Simulation summary

According to PET-MAD-S 1.6+D3(BJ) (machine-learned potential), RaSrSTe [R3m, rhombohedral] has a bulk modulus of 41 GPa. At the rVV10 level, ReW3Se7Te [P3m1, trigonal] shows a mean density of states in a window of roughly ±0.4 eV centred on EF of 0.215 states/eV per atom, a polycrystalline shear modulus in the Voigt-Reuss-Hill approximation of 30.32 GPa, a Young's modulus (Voigt–Reuss–Hill average) of 75.25 GPa, a c11 of 151.9 GPa, a c12 of 28.85 GPa and a c13 of 18.16 GPa. At the hybrid DFT (HSE06) level, ScNiGa5 [P4/mmm, tetragonal] shows a calculated band gap of 0.00 eV. According to rev-vdW-DF2, VNO2F6 [C2/m] has a cell volume per atom of 12.7 Å³/atom. At the LDA (VWN) level, Ta2WMo6 [C2/m, monoclinic] shows a mean density of states in a window of roughly ±0.2 eV centred on EF of 0.514 states/eV per atom. Experimentally, unstrained Cu3N (Pm-3m) has a volume of 13.87 Å³/atom (diffraction). According to r²SCAN+D3(BJ)-ATM, anti-ReO3 copper nitride (under biaxial strain of +0.8% in the (110) plane) has a cell volume per atom of 13.5 Å³/atom. As measured, Ni (Fm-3m) has an ordered moment of 0.6 μB (for Ni, reduced to saturation at 0 K). At the DFT-PBEsol level, Ni (nickel) [Im-3m, cubic] shows a mean density of states in a window of roughly ±0.2 eV centred on EF of 1.797 states/eV per atom, an average electron speed at the Fermi level of 2.512 10⁵ m/s, a spin polarisation of the electronic states near the Fermi level of -60.01 % and a highest spin moment of any atom of 0.540 μ_B. At the DFT (r2SCAN) level, CaFeOTe [P21/m] (-1% biaxial strain in the (001) plane) shows a highest spin moment of any atom of 3.407 μ_B, a strain energy of 1.903 meV/atom and an average in-plane stress (σxx + σyy)/2 (tensile > 0) of -1.395 GPa. According to DFT (LDA), Cs5AuO2Te [P4/mmm, tetragonal] (uniaxially strained by +1.5% along [001]) has a calculated Eg (direct) of 1.001 eV. According to hybrid DFT (HSE06), Nb5RuGe2 [P-4m2, tetragonal] has an enthalpy of formation of -0.50 eV/atom. At the DFT (r2SCAN) level, CaRuO4 [I41/amd, tetragonal] (under biaxial strain of -3% in the (001) plane) shows a net spin moment of 0.00 μ_B/atom. At the DFT (r2SCAN) level, Ag5BiO5 [C2/m, monoclinic] shows a mean density of states in a window of roughly ±0.4 eV centred on EF of 0.323 states/eV per atom. At the DFT (r2SCAN) level, La2YBiO4Te2 [Amm2, orthorhombic] shows a bulk modulus of 76 GPa. At the hybrid DFT (HSE06) level, Ba4CuAgO8 [Cmmm, orthorhombic] (remark: doubtful: it includes the strain energy of another functional's geometry) shows an enthalpy of formation of -1.58 eV/atom. According to optPBE-vdW, CrMnSb2O8 [Cmmm, orthorhombic] (shear strain of +0.75% between the [010] and [100] directions) has a net spin moment of 0.57 μ_B/atom. At the DFT (LDA) level, C5H4P2O3Te2 [P-1, triclinic] shows an effective mass of electrons of 1.31 m0. According to PET-MAD-S 1.6 (machine-learned potential), Ag2BiSbSe4 [Cmme, orthorhombic] has a bulk modulus of 60 GPa. According to DFT-PBEsol, Ti3Ir2NiIn2Si [Amm2, orthorhombic] has a cell volume per atom of 15.3 Å³/atom. According to DFT (r2SCAN), Ba2PtF6 [I4/mmm, tetragonal] has a ρ of 6.716 g/cc, a nearest-neighbor distance averaged over all atoms of 2.334 Å, an a of 4.495 Å, a unit-cell edge length c of 14.29 Å and an avg. NN distance at the Pt site (6 neighbors) of 2.165 Å. At the r²SCAN-L level, CoNi5In2 [I4/mmm] shows a net spin moment of 0.34 μ_B/atom. According to DFT (LDA), Ti2Sn [P63/mmc, hexagonal] (shear strain of +1.2% between the [1-100] and [0001] directions) (remark: doubtful: the average over energy may be far from the value at the Fermi level itself, and can even change the other way) has a mean density of states in a window of roughly ±0.2 eV centred on EF of 0.664 states/eV per atom. According to DFT-PBEsol, AgH2OCl [Pmma, orthorhombic] (under biaxial strain of -1% in the (001) plane) (remark: doubtful) has an orientationally averaged effective hole mass (harmonic average) of 0.995 m0. According to TM, HfPdBi [P-62m, hexagonal] has a mean density of states in a window of roughly ±0.2 eV centred on EF of 0.778 states/eV per atom. According to PET-OMat-S (machine-learned potential), ScPt5As [P4/mmm, tetragonal] has an enthalpy of formation of -0.74 eV/atom. According to SevenNet-l3i5 (machine-learned potential), NbRu5CoAl5 [I-4m2, tetragonal] has a polycrystalline shear modulus in the Voigt-Reuss-Hill approximation of 69.19 GPa, a Young's modulus (Voigt–Reuss–Hill average) of 187.2 GPa, a c11 of 302.5 GPa, a c12 of 155.7 GPa, a c13 of 170.1 GPa and a c33 of 315.4 GPa. According to DFT (r2SCAN), Ca4CdSn2 [R-3m] has a mean density of states in a window of roughly ±0.2 eV centred on EF of 0.162 states/eV per atom. According to rSCAN, BaCo2Cl6 [P-31m, trigonal] has a highest spin moment of any atom of 2.579 μ_B. At the hybrid DFT (HSE06) level, Ca2HgO3 [Immm] shows a calculated band gap of 1.79 eV. According to vdW-DF-C09, Ca2IrInO6 [C2/m, monoclinic] has a net spin moment of 0.19 μ_B/atom. At the DFT (LDA) level, Cr2NbVO8 [Pmmm, orthorhombic] shows a calculated band gap of 0.00 eV. At the PBEsol+DMFT level, Co7Al [Fm-3m, cubic] (+1.6% (001) biaxial strain, out-of-plane dimension fixed) shows a calculated band gap of 0.00 eV. At the DFT (r2SCAN) level, PtZr3Se6Te2 [P3m1, trigonal] (P = 4.5 GPa) shows a calculated band gap of 0.00 eV.